Q: What does WC give for the (100) surface of Y2Ni2Sn (P4/mbm) (3.6 Å film) (remark: doubtful: it includes the strain energy of another functional's geometry)?
A: The E_surf is 1.66 J/m2.

Task: estimate the BEEF-vdW result for the (001) face of Sc₅Co₂ (C2/c) (9.5 Å film).
Answer: calculated energy band gap 0.00 eV

Task: estimate the DFT (LDA) result for the (110) face of La₂InGa (P4/mmm) (10.7 Å film) (remark: doubtful: it includes the strain energy of another functional's geometry).
Answer: E_surf 0.99 J/m2

Q: What does WC give for the (311) face of tellurium (Pm-3m) (9.5 Å film)?
A: The work function is 4.82 eV.
Experiment gives Te (P3121) a work function of 4.7 eV (polycrystal, preferred literature value).

Q: What does DFT (r2SCAN) give for Mn₃PtNi₄ (C2/m)?
A: The average volume per atom is 12.5 Å³/atom.

Task: estimate the DFT (r2SCAN) result for Cr substituting for W in Rh2WO6 (P42/mnm) (1 in 4).
Answer: a-axis length 4.580 angstrom, unit-cell edge length c 9.114 angstrom, average nearest-neighbor distance at the 6-coordinate dopant site 1.937 angstrom and volumetric strain based on volume per atom -1.486 %

Q: What does DFT (PBEsol) give for Mn₅Ga₆ (Immm)?
A: The isotropic aggregate V_P is 4.937 km s⁻¹, the transverse acoustic velocity v_T in polycrystalline form is 2.466 km s⁻¹ and the θ_D^el is 347.5 K.

Q: What does hybrid DFT (HSE06) give for ramsdellite TiO2 (Pnma)?
A: The average volume per atom is 11.4 Å³/atom.
Experiment gives it a volume of 11.43 Å³/atom (diffraction).

Task: estimate the SevenNet-l3i5 (machine-learned potential) result for a N(O) center in Ca₆Al₂O (C2/m) (1 in 4).
Answer: substitution energy 3.22 eV

Task: estimate the optB88-vdW result for a Mo(Sn) center in IrSn (P-3m1) (1 in 18).
Answer: near-Fermi-level density of states (DOS, window half-width ≈ 0.4 eV) 0.432 states/eV per atom

Task: estimate the HISS result for a neutral U vacancy in UWB4 (Cmmm) (24-atom cell).
Answer: near-Fermi-level density of states (DOS, window half-width ≈ 0.4 eV) 0.148 states/eV per atom, spin polarization ratio near the Fermi energy 32.59 % and maximum local spin moment 1.764 μB

Task: estimate the DFT (r2SCAN) result for a (11-20) film of BaPdAgZn (about 9 Å thick, with Cu for the outermost Ag).
Answer: work function 2.98 eV

Q: What does DFT (r2SCAN) give for Mg₂CdZnTe₄ (Amm2)?
A: The a-axis length is 4.519 angstrom, the lattice parameter b is 9.067 angstrom and the unit-cell edge length c is 12.81 angstrom.

Task: estimate the SevenNet-l3i5 (machine-learned potential) result for NaRuPb₂O₆ (P2₁/c).
Answer: E_f -1.08 eV/atom

Task: estimate the PET-OMat-S (machine-learned potential) result for a Mn(Ni) center in PdNiGe (P4/nmm) (1 in 8).
Answer: substitution energy 0.87 eV

Q: What does DFT (r2SCAN) give for a Br(P) center in cubic aluminum phosphide (6.25% Br) (remark: doubtful)?
A: The total magnetic moment per cell is 0.146 μB and the maximum local spin moment is 0.007 μB.

Task: estimate the WC result for aluminium sulfide (R-3c).
Answer: E_f -1.19 eV/atom
In the lab, Al2S3 (P61) shows a formation enthalpy of -724 kJ/mol (single crystal, 298 K).

Q: What does HISS give for a V(Ba)⁰ center in BaPd₃Ga₂ (P6/mmm) (36-atom cell)?
A: The near-Fermi-level density of states (DOS, window half-width ≈ 0.4 eV) is 0.236 states/eV per atom.

Task: estimate the r²SCAN+D3(BJ)-ATM result for the (11-20) face of Na₂TaVSe₄ (P-6m2) (5.2 Å film) (remark: doubtful: it includes the strain energy of another functional's geometry).
Answer: E_surf 0.83 J/m2

Task: estimate the DFT (r2SCAN) result for Zn2SeTe (Cm).
Answer: E_f -0.69 eV/atom

Task: estimate the DFT (r2SCAN) result for a Zn(Ga) center in Pt₄GaSi (P4/mmm) (1 in 4).
Answer: near-Fermi-level density of states (DOS, window half-width ≈ 0.4 eV) 0.207 states/eV per atom

Task: estimate the hybrid DFT (HSE06) result for a Pd(Fe) center in D019 Fe₃Ga (1 in 18) (remark: doubtful: it includes the strain energy of another functional's geometry).
Answer: substitution energy -1.09 eV

Q: What does PBEsol+DMFT give for a Br(Se) center in FeTeSe (P2/m) (1 in 8)?
A: The highest long-lived on-site d-electron moment in the paramagnetic (PM) phase is 0.328 μB and the largest instantaneous d-shell magnetic moment is 1.670 μB.

Task: estimate the DFT (r2SCAN) result for Au (C2/m).
Answer: average volume per atom 17.6 Å³/atom
In experiments on Au (Fm-3m), the volume is 16.96 Å³/atom (diffraction).